DFT results

With optB88-vdW, we obtain for tetragonal Ba$_{2}$RuAgC in P4/mmm a theoretical band gap of 0.00 eV.
Calculations on ZrMoAl6 in P4/mmm with PBEsol+SOC yield a density of states within about 0.2 eV of the Fermi level of 0.430 states/eV per atom.
With HSE12s, we obtain for trigonal SrZrTeO$_{6}$ in P312 a theoretical smallest direct gap of 4.967 eV.
Calculations on tetragonal IrIn$_{6}$ in P4/mmm (biaxial ε$_{∥}$ = +1.5%, (110) plane) with PBEsol yield a lowest optical phonon at the zone centre (negative if imaginary) of 24.57 cm⁻¹.
Calculations on AuGeP2 in I-42d (on the lattice of CuGeP2) with WC yield a theoretical band gap of 0.00 eV.
Calculations on rutile tin(IV) oxide in P4$_{2}$/mnm with LDA (remark: doubtful: it includes the strain energy of another functional's geometry) yield a formation energy of -2.04 eV/atom. In the lab, it shows a formation enthalpy of -581 kJ/mol (tetragonal, 293 K).
With HSE06, we obtain for monoclinic Ga$_{2}$FeAsS$_{3}$ in Cm (remark: not the ground state) a net magnetic moment of 0.71 μB/atom.
Calculations on MgZn2AsClI2 in Pm with PET-OMAD-S+D3(BJ) (machine-learned potential) yield a bulk modulus of 29 GPa.
With HSE06, we obtain for tetragonal Al$_{3}$Si$_{2}$N$_{3}$O$_{4}$ in I$\bar{4}$m2 a theoretical band gap of 0.00 eV.
Calculations on Cu3TaS3Te in R3m (+1.12% shear strain between [0001] and [1-100]) with PET-MAD-S 1.6 (machine-learned potential) yield an energy relative to the unstrained cell of 0.255 meV/atom and a shear stress of 0.343 GPa.
Calculations on tetragonal CdHgSe$_{2}$ in P$\bar{4}$m2 with r2SCAN yield a volume of 29.3 Å³/atom.
With WC, we obtain for Ca3PbGa4O10 in P1 (remark: doubtful: it includes the strain energy of another functional's geometry) a formation energy of -2.27 eV/atom.
With r2SCAN, we obtain for chalcopyrite zinc silicon diarsenide (at 1 GPa) a lowest optical phonon at the zone centre (negative if imaginary) of 80.21 cm⁻¹, a mean electronic relative permittivity of 10.90 and a long-wavelength refractive index (mean over directions) of 3.302. Experimentally, ZnSiAs2 (I-42d) at ambient pressure has an electronic permittivity of 10.475 (along c) and a refractive index of 3.1 (experimental value quoted from a compilation).
With PET-MAD-S 1.6 (machine-learned potential), we obtain for monoclinic CuZr$_{2}$ in C2/m (at 2.5 GPa) a lowest optical phonon at the zone centre (negative if imaginary) of 85.84 cm⁻¹.
With GW (G0W0@r2SCAN), we obtain for NiCN2 in R-3m a theoretical band gap of 2.86 eV.
With r2SCAN, we obtain for trigonal Sr$_{2}$ZnAs$_{2}$ in P3m1 a formation energy of -1.02 eV/atom.
Calculations on trigonal Rh$_{4}$S$_{3}$OCl$_{4}$ in P3m1 with r2SCAN+rVV10 yield a hole mass (harmonic mean over directions) of 1.965 m_e, a shear modulus (Hill average) of 21.88 GPa, a Young's modulus (Hill average) of 55.70 GPa, an elastic constant C11 of 145.5 GPa and an elastic constant C12 of 40.59 GPa.
With r2SCAN+D3(BJ), we obtain for 4H-stannic sulfide (biaxial ε$_{∥}$ = -1%, (0001) plane) a strain normal to the (0001) plane of 0.749 %.
With SevenNet-0 (machine-learned potential), we obtain for rhombohedral Zr$_{3}$Si$_{4}$C$_{7}$ in R3m a formation energy of -0.11 eV/atom.
With HSE06, we obtain for rhombohedral Ba$_{2}$SrMn$_{2}$O$_{8}$ in R$\bar{3}$m (biaxial ε$_{∥}$ = +0.75%, (0001) plane) (remark: without LO-TO splitting) a highest zone-center phonon frequency of 895 cm-1.
Calculations on monoclinic Ca$_{2}$HfZrSbP$_{3}$ in Pm (biaxial ε$_{∥}$ = +1%, (001) plane) with r2SCAN+SOC yield a density of states within about 0.2 eV of the Fermi level of 0.135 states/eV per atom.
Calculations on PdNi2InSb in P3m1 with MACE-MPA-0 (machine-learned potential) yield a formation energy of -0.26 eV/atom.
Calculations on cubic Li$_{3}$Tl in Fm$\bar{3}$m (biaxial ε$_{∥}$ = -0.5%, (111) plane) with HSE06 yield a volume of 18.3 Å³/atom. In experiments on unstrained Li3Tl (Fm-3m), the volume is 18.55 Å³/atom (diffraction).
With HSE06, we obtain for trigonal Ba$_{2}$OsO$_{6}$ in P$\bar{3}$m1 a theoretical smallest direct gap of 2.285 eV.